Calculated properties

Measurements on WC (P-6m2) find a Poisson's ratio of 0.22 (298 K), a longitudinal speed of sound of 6655 m/s and a transverse speed of sound of 4.4 km/s (ceramic, 98.5% dense, sound velocity measurement). PBEsol gives WC (space group P63mc) a C13 of 234.7 GPa, a C33 of 601.0 GPa, a C44 of 33.05 GPa, a Poisson's ratio from the Hill-averaged bulk and shear moduli of 0.397, a v_L (polycrystal) of 5.274 km/s and a polycrystalline transverse sound velocity of 2.184 km/s.
PET-OMAD-S+D3(BJ) (machine-learned potential) predicts that SnTiI8 (space group P2) has a lowest q = 0 optical phonon frequency ν_opt (minus sign if imaginary) of 27.54 cm-1.
SevenNet-l3i5+D3(BJ) (machine-learned potential) predicts that InGa3Se4 (space group P3m1) has a C44 of 7.52 GPa and a Poisson's ratio from the Hill-averaged bulk and shear moduli of 0.306.
PBEsol gives Cd5S3Se2 (space group R3m) (+2% biaxial strain in the (0001) plane, other dimensions held) a lowest q = 0 optical phonon frequency ν_opt (minus sign if imaginary) of 26.77 cm-1.
PBEsol gives Mn2FeNi5 (space group Pmmm) a mean atomic volume of 10.8 Å³ per atom.
When Fe3Ga (Pm-3m) is measured, the volume is 12.67 Å³/atom (diffraction). PBE predicts that D03 Fe3Ga (space group Fm-3m) has a mean atomic volume of 11.9 Å³ per atom.
r2SCAN predicts that Ni4Si3Ge (space group Pm) has a density of states N(E) averaged over approximately E_F ± 0.2 eV of 0.276 states/eV per atom.
PBEsol gives Hg6S2SeTe3 (space group Cm) a ΔH_f of -0.21 eV atom⁻¹.
PBEsol predicts that NiGeAs (space group F-43m) has a density of states N(E) averaged over approximately E_F ± 0.2 eV of 0.588 states/eV per atom and an average Fermi velocity of 6.125 10⁵ m/s.
rev-vdW-DF2 gives AlPN2 (space group C2/m) a theoretical density of 2.874 g/cm^3, a mean nearest-neighbor separation of 1.717 Å, a length of lattice vector a of 13.82 Å, a b of 2.896 Å, a lattice parameter c of 5.190 Å and a conventional unit cell angle β of 106.9 deg.
As measured, Ge (Fd-3m) has a volume of 22.63 Å³/atom (298 K, diffraction). GFN1-xTB (tight binding) predicts that Ge-I has a mean atomic volume of 24.4 Å³ per atom.
r²SCAN+D3(BJ) gives Li2NaAs (space group Fm-3m) a mean atomic volume of 15.9 Å³ per atom.